- Ni9RhIr2 intermetallic [C2/m]: r2SCAN meta-GGA highest magnetic moment on any atom 0.90 μB, volume magnetization μ_0M 0.80 T, magnitude of the spin polarisation P at the Fermi energy 56 %, energy change from FM to the most stable non-FM ordering 30 meV per magnetic atom
- PdCl2 [P6/m]: DFT (PBE) formation energy per atom -0.52 eV atom⁻¹; vs measured: PdCl2 (phase not stated): formation enthalpy = -171.5 kJ/mol (298 K)
- Sb2(SO4)3 (antimony sulfate) [C2]: r2SCAN+rVV10 theoretical minimum direct band gap 4.65 eV
- Nb2CAs MAX phase: r2SCAN meta-GGA formation energy per atom -0.75 eV atom⁻¹
- La3In4Ge [I4/mcm]: DFT (PBE) magnetic moment per atom 0.00 μB per atom
- monoclinic lithium zirconate [C2/c]: r2SCAN+D4 calculated density 4.22 g/cc, signed distance to the hull of all other phases (positive above) -19 meV/atom; vs measured: density = 4.15 g/cm³
- β-sodium aluminate: r2SCAN meta-GGA clamped-ion permittivity ε_∞ computed with the r2SCAN functional 2.49
- scheelite-type sodium periodate, compare: mixture: PBEsol against the same mixture formation energy with respect to competing phases (PBEsol) 114 meV/atom
- rubidium thallium aluminum fluoride (Rb2Tl2Al3F13) [P2_1/m]: r2SCAN+rVV10 volume 15.5 A^3/atom
- TlCaBr3 (thallium calcium bromide) [Pnma]: r2SCAN+rVV10 volume 32.6 A^3/atom
- Na5CuO2(CO3) [Pmm2]: HSE06 hybrid DFT formation energy per atom -1.44 eV atom⁻¹
- TaW2Tc intermetallic [I-4]: r2SCAN meta-GGA magnetic moment per atom 0.00 μB per atom
- lanthanum copper bromide (La2CuBr) [R-3m]: r2SCAN meta-GGA formation energy per atom -0.84 eV atom⁻¹
- Ba3PbO5 [P4/mmm]: r2SCANh theoretical minimum direct band gap 2.28 eV, calculated density 6.90 g/cc, signed distance to the hull of all other phases (positive above) 27 meV/atom
- ZnIn2Br4 [P42/mcm]: r2SCAN+rVV10 calculated density 4.71 g/cc, signed distance to the hull of all other phases (positive above) 38 meV/atom, cohesive energy per atom 2.66 eV atom⁻¹
- lithium silver tin fluoride (LiAgSnF6) [Pc]: r2SCAN meta-GGA calculated density 4.74 g/cc, cohesive energy per atom 3.95 eV atom⁻¹
- barium silver antimonide (BaAgSb2) [P4/nmm]: the learned potential PET-MAD, at its own relaxed structure and not DFT's equilibrium volume predicted by a machine-learned interatomic potential 30.54 A^3/atom, MLFF-predicted E_form after MLFF relaxation -0.647 eV atom⁻¹, formation energy with respect to competing phases, with relaxations and energies from the same ML interatomic potential 62 meV/atom
- ScMnCoRh intermetallic [F-43m]: r2SCAN meta-GGA volume 14.4 A^3/atom
- corundum-type indium oxide [R-3c]: HSE06 hybrid DFT volume 12.7 A^3/atom; vs measured: volume = 12.61 Å³/atom (diffraction)
- LaBN [Cmcm]: r2SCAN meta-GGA calculated density 6.33 g/cc, signed distance to the hull of all other phases (positive above) 65 meV/atom, cohesive energy per atom 6.19 eV atom⁻¹, DOS(E_F) 0.27 per eV per atom
- lanthanum manganese silicide (La3MnSi6) [Cmcm]: r2SCAN meta-GGA theoretical VBM–CBM gap 0.00 eV
- sodium gold telluride (NaAuTe) [P6_3/mmc], ISPIN = 1: r2SCAN+rVV10 formation energy per atom -0.57 eV atom⁻¹
- cerium magnesium carbide (CeMg2C2) [P-3m1]: HSE06 hybrid DFT theoretical VBM–CBM gap 1.71 eV
- PbThF6 [Pmc21]: r2SCAN+rVV10 theoretical VBM–CBM gap 5.54 eV